Simulation summary

1. LaFeGe3 (I4mm), -2.25% biaxial strain in the (001) plane: MS0 atomic volume 17.7 Å3/atom; vs experimental value: unstrained LaFeGe3 (I4mm): volume 19.01 Å³/atom (295 K, diffraction)